Simulation summary

formula	symmetry	case	method	remark	bulk modulus [GPa]	experiment
Hg₄TeSe₂S	P4̄2m	with the lattice vectors of Cd₄TeSe₂S	Stillinger-Weber (force field)	-	54	-
Hf2ZrNb2N5	I4mm	-	PET-MAD-S 1.6 (machine-learned potential)	-	235	-
ordered Si₀.₅Ge₀.₅	P3m1	-	DFT (PBEsol)	-	81	-
NaTl-type LiZn	Fd-3m	-	DFT (PBEsol)	-	49	-
LiAgIn2S4	I-4	on the lattice of LiAgIn2Se4	PET-OMAD-S (machine-learned potential)	-	24	-
YSc₄InN₆	Cm	-	DFT (PBEsol)	-	196	-
TiVSi₄	Amm2	-	SevenNet-0 (machine-learned potential)	-	144	-
Y₆ScGaN₈	C2/m	-	PET-OMat-S+D3(BJ) (machine-learned potential)	-	166	-
Li₃SbS₄ (lithium thioantimonate)	P4̄3m	-	DFT (PBE)	-	10	-
GeNb₃C₃Sn	Pm	-	PET-MAD-S 1.6 (machine-learned potential)	-	103	-
ordered GaSe₀.₅S₀.₅	P6̄m2	-	PBE+D3(BJ)	-	34	-
La₃Y₃TaNbS₁₄	P1	-	MACE-MPA-0 (machine-learned potential)	-	54	-
Ti₃Pd₄NiSi₈	Pm	-	PET-OMat-S (machine-learned potential)	-	141	-
ordered Ta₀.₅Nb₀.₅N	Imm2	-	DFT (PBE)	-	325	-
HfTaCSi	R3m	-	SevenNet-l3i5 (machine-learned potential)	-	172	-
NbP (niobium phosphide)	I4₁md	-	PBE+D3(BJ)-ATM	-	200	bulk modulus 207 GPa (synchrotron XRD in a diamond anvil cell)
HgZn₅Se₃Te₃	P3m1	-	Stillinger-Weber (force field)	-	68	-
YAlN₂	P3m1	-	PET-OMat-S (machine-learned potential)	-	129	-
hcp Ag	P63/mmc	-	DFT (PBE)	-	91	Ag (Fm-3m): bulk modulus 102 GPa
CdHgSSe	P3m1	-	PET-OMat-S (machine-learned potential)	-	46	-
LaZrTaO₆	P312	-	PET-OMat-S (machine-learned potential)	-	132	-
HfIr₃	Pm3̄m	-	vdW-DF-cx	-	306	bulk modulus 279 GPa (powder, high-pressure X-ray diffraction)
ordered HgS₀.₅Se₀.₅	P4̄m2	-	PET-OMat-S+D3(BJ) (machine-learned potential)	-	52	-
Ga₂AlPAs₂	P3m1	-	GFN1-xTB (tight binding)	-	56	-
wurtzite gallium(III) arsenide	-	-	GFN1-xTB (tight binding)	-	56	GaAs (F-43m): bulk modulus 75.5 GPa (300 K, adiabatic)
cuprite copper(I) oxide	-	-	MACE-MPA-0 (machine-learned potential)	-	115	bulk modulus 105.7 GPa (Cu2O type, 293 K, adiabatic, Hill average from single-crystal elastic constants, ultrasonic pulse)
L12 NbRh₃	-	-	DFT (PBEsol)	-	284	-
rock-salt yttrium arsenide	Fm3̄m	-	DFT (r2SCAN)	-	82	-
Pd₄Pt₂Si₃	Amm2	-	PET-OMat-S (machine-learned potential)	-	183	-
Li₂InSn	Fm3̄m	at a pressure of 2 GPa	DFT (PBEsol)	-	48	-
cubic spinel zinc indate	-	-	DFT (PBE)	doubtful	135	-
Li₂PbTa₂O₇	I4/mmm	-	SevenNet-0 (machine-learned potential)	-	109	-